Calculated properties

Hg$_4$TeS$_3$ [Pmn2$_1$] was studied in hybrid DFT (HSE06), where its calculated E$_{gap}$ equals 0.24 eV. Nd$_4$ZnTe$_3$ [Cmmm] was studied in r2SCAN+rVV10 (remark: 4f levels left out), where its calculated E$_{gap}$ equals 0.00 eV. Within r2SCANh, Cd$_4$BeTe$_5$ [I$\bar{4}$] is found to have a calculated E$_{gap}$ of 2.08 eV. BaZrN2 [P4/nmm] was studied in DFT (r2SCAN), where its calculated E$_{gap}$ equals 1.47 eV. Experiment gives it a band gap of 1.97 eV (polycrystal, optical absorption edge). Within hybrid DFT (HSE06), BiSe$_2$ [C2/m] is found to have a calculated E$_{gap}$ of 1.12 eV. Within hybrid DFT (HSE06), Mg2GeSe4 [Pnma] is found to have a calculated E$_{gap}$ of 2.39 eV. As measured, Mg2GeSe4 (Pnma) has a band gap of 2.02 eV (orthorhombic, single crystal). Within HSE06+D3, Ca$_2$SeI$_2$ [R$\bar{3}$m] is found to have a calculated E$_{gap}$ of 3.62 eV. Within DD-r2SCANH with spin-orbit coupling, Ca$_3$Sn$_2$O$_7$ [Cmc2$_1$] is found to have a calculated E$_{gap}$ of 5.76 eV. Within hybrid DFT (HSE06), IrVSb$_4$C$_6$O$_6$F$_{26}$ [P1] is found to have a calculated E$_{gap}$ of 3.37 eV. MgZn$_2$Se$_2$S [Cmc2$_1$] was studied in r2SCAN+rVV10, where its calculated E$_{gap}$ equals 2.64 eV. kesterite Ag$_2$ZnSnTe$_4$ was studied in r2SCAN+rVV10, where its calculated E$_{gap}$ equals 0.43 eV. CuGaTeSe [I2$_1$2$_1$2$_1$] was studied in an optimally tuned hybrid with spin-orbit coupling, where its calculated E$_{gap}$ equals 1.15 eV. Measurements on CuGaTeSe (I-42d) find a band gap of 1.4 eV (film, optical transmittance and reflectance). Ag2ZnSiTeS3 [P1] was studied in hybrid DFT (HSE06), where its calculated E$_{gap}$ equals 2.38 eV. Sc$_8$OsAu$_2$ [C2/m] was studied in hybrid DFT (HSE06), where its calculated E$_{gap}$ equals 0.00 eV. Cs4Ca3F10 [I4/mmm] was studied in DFT (r2SCAN), where its calculated E$_{gap}$ equals 7.24 eV. Ag$_8$Os(BC$_2$N$_2$)(BC$_4$N$_4$)$_7$(CN)N [P1] was studied in hybrid DFT (HSE06), where its calculated E$_{gap}$ equals 2.42 eV. Within r2SCAN+U, orthorhombic Li$_2$NiO$_2$ is found to have a calculated E$_{gap}$ of 2.15 eV. ullmannite-type BiIrS was studied in hybrid DFT (HSE06), where its calculated E$_{gap}$ equals 1.47 eV. Cs$_{16}$Ag$_7$Nd$_8$SnBr$_{48}$ [Fm$\bar{3}$m] was studied in DFT (PBEsol) (remark: 4f levels left out), where its calculated E$_{gap}$ equals 0.00 eV. Ge$_2$SiSe$_6$ [Ibam] was studied in hybrid DFT (HSE06), where its calculated E$_{gap}$ equals 1.77 eV. Within hybrid DFT (HSE06), YAgS$_2$ [R3m] is found to have a calculated E$_{gap}$ of 2.61 eV. Within DD-r2SCANH with spin-orbit coupling, chalcopyrite BeSnAs2 [I-42d] is found to have a calculated E$_{gap}$ of 1.19 eV. HgPo [Fm-3m] was studied in hybrid DFT (HSE06), where its calculated E$_{gap}$ equals 0.00 eV. Within hybrid DFT (HSE06), RbBS$_2$ [R$\bar{3}$c] is found to have a calculated E$_{gap}$ of 3.83 eV.